DFT results

Si6GeC5 (#157) (+1.5% strain applied along the [11-20] axis) was studied in PET-MAD-S 1.6+D3(BJ) (machine-learned potential), where its V/N equals 11.7 A^3/atom.
Within GGA-PBE, NbCoPb (#216) ((110)-plane biaxial strain: +3%) is found to have a V/N of 19.5 A^3/atom.
Within MACE-MPA-0 (machine-learned potential), BiSbSe3 (#160) (2 GPa) is found to have a V/N of 25.9 A^3/atom.
ZnSiO3 (#72) ((001)-plane biaxial strain: -2.25%) was studied in GGA-PBE, where its V/N equals 14.0 A^3/atom. In experiments on unstrained ZnSiO3 (C2/c), the volume is 11.05 Å³/atom (diffraction).
Within GGA-PBEsol, Sn3S2Se (#164) is found to have a V/N of 24.5 A^3/atom.
Within PET-OMAD-S (machine-learned potential), TiVRe (Imma) is found to have a V/N of 15.1 A^3/atom.
K2ClBr (R-3m) (+1.6% biaxial strain in the (0001) plane) was studied in GGA-PBE, where its V/N equals 35.5 A^3/atom.
SiGe (#156) was studied in LDA, where its V/N equals 21.1 A^3/atom.
TaNbN2 (P-6m2) (at 12 GPa) was studied in PET-MAD-S 1.6 (machine-learned potential), where its V/N equals 10.2 A^3/atom.
Os6Al2C (#123) was studied in GGA-PBEsol, where its V/N equals 13.4 A^3/atom.
Mg2Zn4S5Se (#156) was studied in GGA-PBE, where its V/N equals 21.7 A^3/atom.
SnWO5 (#107) was studied in vdW-DF-cx, where its V/N equals 19.0 A^3/atom.